Computed values

Crystal  Symmetry  System  Theory  Remark  Result  expt.
rhombohedral LuAlB2O6  R-3  -  HSE06+BSE  doubtful  binding energy of the lowest direct exciton 2.469 eV; energy of the lowest bright exciton 5.579 eV; onset of strong absorption (10 per μm) 6.174 eV; reflectance at 589 nm 9.230 %; refractive index at 589 nm 1.873  -
KCoF3  P4/mmm  +0.75% uniaxial strain along [001]  DFT-r2SCAN  -  density of states within about 0.4 eV of the Fermi level 0.694 states/eV per atom; largest spin moment on one atom 2.732 μB; energy relative to the unstrained cell 0.097 meV/atom; uniaxial stress, positive in tension 1.079 GPa  unstrained KCoF3 (P4/mmm): ordered moment 3.33 μB (powder, for Co, neutron diffraction)
BiInO3  Pna21  -1.6% uniaxial strain along [010]  DFT-PBEsol  -  hole mass (harmonic mean over directions) 2.203 m_e; energy relative to the unstrained cell 1.509 meV/atom; uniaxial stress, positive in tension -1.990 GPa  -
Ag2ZnGeS2Se2  Fmm2  -  DFT-HSE06  -  calculated band gap 1.1 eV  -
triclinic ICl3  P-1  -  r2SCAN+D3(BJ)  -  formation energy -0.4 eV per atom  formation enthalpy -89.5 kJ/mol (298 K)
rhombohedral rubidium chloride RbCl3  R-3m  -  GW (G₀W₀@PBE)  -  calculated band gap 5.8 eV  -
tetragonal calcium strontium titanium oxide CaSrTi2O6  I-42m  external pressure of 4 GPa  DFT-PBEsol  -  volume 11 Å³ per atom  -
Ti2O  P42/mnm  -  DFT-r2SCAN  -  volume 12 Å³ per atom  -
tetragonal magnesium cadmium selenide MgCdSe2  I-42d  same cell size and shape as MgHgSe2  r2SCANh  -  calculated smallest direct gap 2.647 eV  -
PtNi2Si  I-4m2  -  MS-PBEl  -  formation energy -0.4 eV per atom  -
orthorhombic Mn-Fe-Ni compound MnFeNi2  Pmmm  uniaxial ε_[001] = +3%, ε⊥ = 0  SevenNet-l3i5 (machine-learned potential)  not the ground state  energy relative to the unstrained cell 7.017 meV/atom; uniaxial stress, positive in tension 6.456 GPa  -
rhombohedral Sc2AsTe  R-3m  +1% [11-20] uniaxial strain  DFT-HSE06  -  volume 23 Å³ per atom  -